Measurements on TiTe2 (P-3m1) find a volume of 26.76 Å³/atom (diffraction). 1T-TiTe$_{2}$ was studied in HSE06+D3(BJ), where its cell volume per atom equals 24.4 Å³/atom.
Within MACE-MPA-0+D3(BJ) (machine-learned potential), Cs$_{3}$BO$_{3}$ (space group P6$_{3}$/m, #176) is found to have a G$_{Hill}$ of 6.89 GPa, a Young's modulus (Voigt–Reuss–Hill average) of 17.56 GPa, a C11 of 21.65 GPa, a C12 of 9.35 GPa, a C13 of 7.58 GPa and a C33 of 24.49 GPa.
Within DFT (r2SCAN), the iridium tin selenide IrSnSe (space group P2$_{1}$/c, #14) is found to have a formation enthalpy of -0.46 eV/atom.
MgPb3SnTe5 (space group R3m) was studied in DFT (PBEsol) (remark: doubtful), where its m$_{e}$* equals 0.17 m_0.
SrInAlGe2 (space group P3m1) was studied in DFT (PBEsol), where its bulk modulus B$_{0}$ equals 53 GPa.
zinc-blende BeSe (space group F-43m) (-0.5% biaxial strain in the (001) plane) was studied in r2SCAN+rVV10, where its cell volume per atom equals 17.0 Å³/atom.
Within DFT-LDA, the tantalum cobalt silicide Ta$_{8}$CoSi$_{3}$ (space group P422, #89) (remark: doubtful: it includes the strain energy of another functional's geometry) is found to have an energy of mixing ΔE$_{mix}$ (reference states: Ta$_{2}$Si and Ta$_{2}$Co, both in space group I4/mcm) of -24.77 meV per atom.
Pd$_{3}$PtPb$_{4}$ intermetallic (space group Pm, #6) (lattice fixed to that of Pd$_{3}$PtSn$_{4}$) was studied in GAM, where its electronic density of states near the Fermi level (within about 0.2 eV) equals 0.302 states/eV per atom.
SnSi5 (space group P3m1) was studied in DFT-LDA, where its C44 equals 49.05 GPa, its ν$_{VRH}$ equals 0.239, its hardness (Vickers, empirical estimate) equals 7.932 GPa, its polycrystalline P-wave velocity equals 6.786 km s⁻¹, its polycrystalline shear wave velocity equals 3.972 km s⁻¹ and its Debye temperature from elastic constants equals 471.3 K.
the yttrium lutetium aluminum oxide Y$_{3}$Lu$_{3}$Al$_{2}$O$_{2}$ (space group Fmmm, #69) was studied in OFR2, where its formation enthalpy equals -1.40 eV/atom.
Within DFT (r2SCAN), AlAgSTe (space group I2$_{1}$2$_{1}$2$_{1}$, #24) is found to have a cell volume per atom of 25.6 Å³/atom.
Within DFT (r2SCAN), ordered Sc$_{0.5}$In$_{0.25}$Ga$_{0.25}$N (space group R3m, #160) (+2.4% strain along the [0001] axis, no transverse cell relaxation) is found to have a strain energy per atom of 8.136 meV per atom and a uniaxial stress (tension positive) of 9.916 GPa.
Zn2Si2PAs3 (space group C2) (+3% biaxial strain in the (001) plane) was studied in DD-RSH-CAM, where its calculated electronic band gap equals 1.61 eV.
Within TASK, ordered Hg$_{0.6}$Zn$_{0.4}$Se$_{0.4}$Te$_{0.6}$ (space group Imm2, #44) is found to have a calculated E$_{g}$^dir of 0.280 eV.
Na$_{2}$H$_{2}$I$_{3}$Br (space group Fmm2, #42) was studied in PET-OMat-S (machine-learned potential) (remark: without LO-TO splitting), where its maximum zone-center phonon frequency (no LO-TO splitting) equals 1072 1/cm.
Within DFT (PBEsol), Zn$_{2}$MgSSe$_{2}$ (space group Cmc2$_{1}$, #36) is found to have a m$_{e}$* of 0.15 m_0.
Li6YLuAs4 (space group C2/m) (+1% biaxial strain in the (100) plane) was studied in DFT (r2SCAN), where its cell volume per atom equals 17.4 Å³/atom.
Within DFT (r2SCAN), Ag$_{2}$MgGeS$_{4}$ (space group I$\bar{4}$, #82) is found to have a G$_{Hill}$ of 16.30 GPa, a Young's modulus (Voigt–Reuss–Hill average) of 44.91 GPa, a C11 of 76.16 GPa, a C12 of 53.94 GPa and a C13 of 54.19 GPa.
the magnesium silver gallium telluride Mg$_{2}$AgGaTe$_{4}$ (space group I$\bar{4}$2m, #121) was studied in r2SCAN+SOC, where its m$_{e}$* equals 0.16 m_0.
Within r2SCAN+D4, Sr3CaO4 (space group P-43m) is found to have a m$_{e}$* of 0.42 m_0.
LuSr$_{2}$PO$_{6}$ (space group Fm$\bar{3}$m, #225) was studied in r2SCAN+D3(BJ)-ATM, where its direction-averaged optical dielectric constant equals 3.818, its directionally averaged long-wavelength refractive index equals 1.954 and its birefringence (n$_{e}$ − n$_{o}$) equals 0.000.
Within DFT (PBEsol), the barium rhodium oxide BaRhO$_{2}$ (space group Cmcm, #63) is found to have an electronic density of states near the Fermi level (within about 0.2 eV) of 0.457 states/eV per atom.
Within DFT (r2SCAN), NiCuAl$_{2}$ intermetallic (space group Fm$\bar{3}$m, #225) is found to have a λ of 0.236 and an electronic MFP λ$_{e}$ (T = 300 K) of 22.18 nm.
Within hybrid DFT (HSE06), the hafnium chromium nitride Hf$_{2}$CrN (space group P6$_{3}$/mmc, #194) (remark: not the ground state; doubtful; without LO-TO splitting) is found to have a maximum zone-center phonon frequency (no LO-TO splitting) of 526 1/cm.